Simulation summary

Within PBEsol, a (110)-oriented film of BN (~8 Å thick, outermost B replaced by In) is found to have an average nearest-neighbor distance of 1.656 Å, a distance between the outermost atomic planes of 7.984 Å and a dNN between a substituted site and the rest of the film of 2.215 Å.
Within r2SCAN, Mg6SeSTe4 (No. 8) is found to have an E_form of -1.1 eV per atom.
A 2D sheet of Bi2Sb4Se2Te7 (No. 8) (1L) was studied in PBE+D3(BJ) (remark: doubtful), where its VBM depth below vacuum equals 5.1 eV.
Measurements on TiSi2 (Fddd) find a work function of 3.95 eV. a (1 0 0)-oriented C54 TiSi2 surface (No. 70) (7.2 Å slab) was studied in PBEsol, where its WF equals 3.9 eV.
A (1 0 0) slab of gallium aluminum arsenide (GaAl2As3) (No. 44) (10.2 Å slab) was studied in HSE06@PBE, where its EA equals 4.1 eV.
When bulk KFe2As2 (I4/mmm) is measured, the band gap is 0 eV (a metal, no gap). Within r2SCAN, a (1 0 1) slab of potassium iron arsenide (KFe2As2) (No. 139) (7.2 Å slab) is found to have a calculated energy gap of 0.0 eV.
Experiment gives In0.5Ga0.5N (alloy, wurtzite, P63mc) a band gap of 1.75 eV (film, 295 K, optical absorption). a (11-20)-oriented ordered In0.5Ga0.5N surface (No. 156) (6.7 Å slab) was studied in HSE06@PBE, where its calculated energy gap equals 1.8 eV.
Ti2Mo5 intermetallic (No. 12) was studied in PBEsol, where its separation of the closest pair of atoms equals 2.672 Å.
In the lab, SiC (6H, P63mc) shows an electron affinity of 3.3 eV. Within r2SCAN, a (1 0 0)-oriented SiC surface (No. 12) (14.9 Å slab) is found to have an EA of 3.5 eV.
Within r2SCAN+D3(BJ), a 2D sheet of PtTiSe2Te2 (No. 8) (2L) is found to have an energy of cleavage of 0.4 J m⁻².
Within PBE, titanium molybdenum aluminum carbide (Ti3Mo3Al2C4) (No. 156) is found to have a cell parameter a of 3.024 Å and a cell length c of 18.66 Å.
A neutral Ti-on-Hf antisite in ordered Hf0.5Ti0.5Se2 (No. 164) (24-atom supercell, elemental reference states) was studied in MACE-MPA-0 (machine-learned potential) (remark: doubtful: it includes the strain energy of another functional's geometry), where its defect formation energy equals 0.5 eV.
Experimentally, Fe (Im-3m) has a mean surface energy of 1.95 J/m². Within PET-OMat-S (machine-learned potential), the (110) surface of bcc Fe (Im-3m) (5.9 Å film) is found to have a specific surface energy of 2.6 J m⁻².
Within PBEsol+D3, the (110) surface of Cu4OSe (P-43m) (6.6 Å film) is found to have an EA of 4.4 eV.
Within PBE, N on the O site (site 3 of 3) in monoclinic Ga2O3 (1 of 18 replaced) (remark: doubtful: it includes the strain energy of another functional's geometry) is found to have an energy of substitution of 4.1 eV.
Within LDA, a sheet of WSe2 is found to have an EA of 3.7 eV.